When trigonal Hf2CN4 (P-3m1, No. 164) is calculated with HSE06, the calculated direct gap Eg,dir is 3.837 eV and the harmonic average of the effective mass of holes over crystal directions is 1.308 m0.

We ran LDA on a 2D sheet of rhombohedral GaTe (R-3m, No. 166) (1-layer-thick film) and found that its calculated direct gap Eg,dir is 1.581 eV. Measurements on GaTe (P63/mmc) find a smallest direct gap of 1.45 eV (film, optical transmission).

We ran HSE06 on monoclinic Zn5S2SeTe2 (Cm, No. 8) and found that its calculated direct gap Eg,dir is 1.948 eV.

We ran HSE12 on Ag2CdGeS4 (I-42m) and found that its calculated direct gap Eg,dir is 2.020 eV. Measurements on Ag2CdGeS4 (orthorhombic, Pna2_1, Pna21) find a band gap of 2.32 eV.

When the trigonal GaB3N3P (11-20) surface (P3m1, No. 156) (film 4.3 angstroms in thickness) is calculated with HSE12s, the calculated direct gap Eg,dir is 1.380 eV.

When RbMgAgTe2 (I-4m2) is calculated with r2SCAN+SOC, the calculated direct gap Eg,dir is 1.871 eV.

When Ca2NH (Fd-3m) is calculated with r2SCAN, the calculated direct gap Eg,dir is 1.958 eV.

We ran LDA on the tetragonal Li2O (001) surface (P42/mnm, No. 136) (film 10.7 angstroms in thickness) and found that its calculated direct gap Eg,dir is 3.245 eV.